DFT results

AlGaSb$_{2}$ (P3m1, No. 156) / PET-OMAD-S (machine-learned potential) / softest optical mode frequency at q = 0 (negative if unstable): 43.50 1/cm
NaCl-type CsF, biaxially strained by +3% in the (001) plane / DFT (PBEsol) / softest optical mode frequency at q = 0 (negative if unstable): 80.63 1/cm / average high-frequency dielectric constant: 2.358 / long-wavelength refractive index n$_{∞}$ averaged over polarisation directions: 1.536 / optical anisotropy Δn (n$_{e}$ − n$_{o}$): 0.014; vs experimental value: unstrained CsF (Fm-3m): electronic permittivity 2.16 (293 K), refractive index 1.48 (at 390 nm)
CdI$_{2}$, 2D form / MACE-MPA-0 (machine-learned potential) / softest optical mode frequency at q = 0 (negative if unstable): 44.03 1/cm
niccolite (NiAs) / r2SCAN meta-GGA / softest optical mode frequency at q = 0 (negative if unstable): 116.8 1/cm
Ga$_{2}$NP (P3m1, No. 156), same cell size and shape as Al$_{2}$NP / PET-MAD-S 1.6 (machine-learned potential) / softest optical mode frequency at q = 0 (negative if unstable): 102.6 1/cm
WSnTe$_{4}$ (P-6m2, No. 187) / rev-vdW-DF2 / softest optical mode frequency at q = 0 (negative if unstable): 12.63 1/cm
Rb$_{3}$Sb (Fm-3m, No. 225), at 2 GPa / PET-OMat-S+D3(BJ) (machine-learned potential) / softest optical mode frequency at q = 0 (negative if unstable): 64.50 1/cm
La$_{2}$PbSnO$_{6}$ (R-3, No. 148) / PBE+U / softest optical mode frequency at q = 0 (negative if unstable): 73.63 1/cm
Th$_{3}$Si$_{2}$ (P4/mbm, No. 127), biaxially strained by -1% in the (100) plane / SevenNet-l3i5 (machine-learned potential) / softest optical mode frequency at q = 0 (negative if unstable): 55.31 1/cm
Ga3PAs2 (Imm2), on the lattice of In3PAs2 / PET-OMAD-S (machine-learned potential) / softest optical mode frequency at q = 0 (negative if unstable): 83.27 1/cm
TiO$_{2}$ (anatase), -0.75% [001] uniaxial strain / GFN1-xTB (tight binding) / softest optical mode frequency at q = 0 (negative if unstable): -61.09 1/cm
C1b MnCoSb / DFT (PBE) / softest optical mode frequency at q = 0 (negative if unstable): 187.2 1/cm
PtSe2, sheet, +0.75% biaxial strain in its plane / GFN1-xTB (tight binding) / softest optical mode frequency at q = 0 (negative if unstable): 145.5 1/cm
Al$_{2}$NP (R3m, No. 160), +1.5% biaxial strain in (0001), no Poisson relaxation / revPBE / softest optical mode frequency at q = 0 (negative if unstable): 154.1 1/cm
BaSnZr2O6 (Pmm2) / DFT (PBEsol) / softest optical mode frequency at q = 0 (negative if unstable): 44.94 1/cm / average high-frequency dielectric constant: 5.439 / long-wavelength refractive index n$_{∞}$ averaged over polarisation directions: 2.332
Al2PAs (R3m), -2.4% biaxial strain in the (11-20) plane / DFT (PBEsol) / softest optical mode frequency at q = 0 (negative if unstable): 76.96 1/cm / average high-frequency dielectric constant: 8.862
C, 2D form, ΔL/L$_{0}$ = +1% along the in-plane direction orthogonal to a shortest lattice vector, other dimensions clamped / rSCAN / softest optical mode frequency at q = 0 (negative if unstable): 897.8 1/cm
GeF$_{2}$ (Pnma, No. 62) / DFT (PBE) / softest optical mode frequency at q = 0 (negative if unstable): -100.4 1/cm
MgCdZn8O10 (P3m1) / DFT (PBEsol) / softest optical mode frequency at q = 0 (negative if unstable): 31.17 1/cm
Mo$_{3}$Al$_{5}$ (Pmmm, No. 47) / MACE-MPA-0 (machine-learned potential) (remark: doubtful: it relaxed to a cell whose proportions differ from the given one's by over 8%) / softest optical mode frequency at q = 0 (negative if unstable): 86.22 1/cm
CuPt-ordered InAlP2 (R3m) / GFN1-xTB (tight binding) / softest optical mode frequency at q = 0 (negative if unstable): 52.21 1/cm
wurtzite CdSe (P6$_{3}$mc, No. 186) / r2SCAN meta-GGA / softest optical mode frequency at q = 0 (negative if unstable): 31.87 1/cm
tetragonal BaTiO3 (P4mm), -0.5% biaxial strain in the (100) plane / DFT (PBEsol) / softest optical mode frequency at q = 0 (negative if unstable): -139.0 1/cm / average high-frequency dielectric constant: 6.263 / long-wavelength refractive index n$_{∞}$ averaged over polarisation directions: 2.502; vs experimental value: unstrained BaTiO3 (P4mm): electronic permittivity 5.4, refractive index 2.4 (average)
WSe$_{3}$ (P-1, No. 2) / PET-OMAD-S (machine-learned potential) / softest optical mode frequency at q = 0 (negative if unstable): 30.26 1/cm
BiGaS$_{2}$Te (Imm2, No. 44) / PET-MAD-S 1.6 (machine-learned potential) / softest optical mode frequency at q = 0 (negative if unstable): 20.58 1/cm
cubic perovskite SrZrO$_{3}$ / DFT (PBEsol) / softest optical mode frequency at q = 0 (negative if unstable): -79.00 1/cm
NbGe$_{2}$ (I4/mmm, No. 139), at 3 GPa / DFT (PBEsol) / softest optical mode frequency at q = 0 (negative if unstable): 172.4 1/cm
MoSeTe (P-3m1, No. 164), biaxially strained by +2% in the (0001) plane / PET-OMAD-S+D3(BJ) (machine-learned potential) / softest optical mode frequency at q = 0 (negative if unstable): 34.77 1/cm
TiNbWC$_{3}$ (P3m1, No. 156) / MACE-MPA-0 (machine-learned potential) / softest optical mode frequency at q = 0 (negative if unstable): 65.40 1/cm
Ba2ZnMoO6 (Fm-3m), at 12 GPa / DFT (PBE) (remark: doubtful) / softest optical mode frequency at q = 0 (negative if unstable): 130.5 1/cm
MgZnO$_{2}$ (R3m, No. 160), at 8 GPa / DFT (PBEsol) / softest optical mode frequency at q = 0 (negative if unstable): 105.9 1/cm / average high-frequency dielectric constant: 3.783
3C-SiC (F-43m), +1% biaxial strain in the (001) plane / DFT (PBE) / softest optical mode frequency at q = 0 (negative if unstable): 762.0 1/cm / average high-frequency dielectric constant: 7.045 / long-wavelength refractive index n$_{∞}$ averaged over polarisation directions: 2.654 / optical anisotropy Δn (n$_{e}$ − n$_{o}$): -0.013; vs experimental value: unstrained SiC (3C, F-43m): electronic permittivity 6.5; unstrained SiC (cubic, F-43m): refractive index 2.65 (at 589 nm); unstrained SiC (moissanite, P63mc): size of the birefringence 0.043 (synthetic)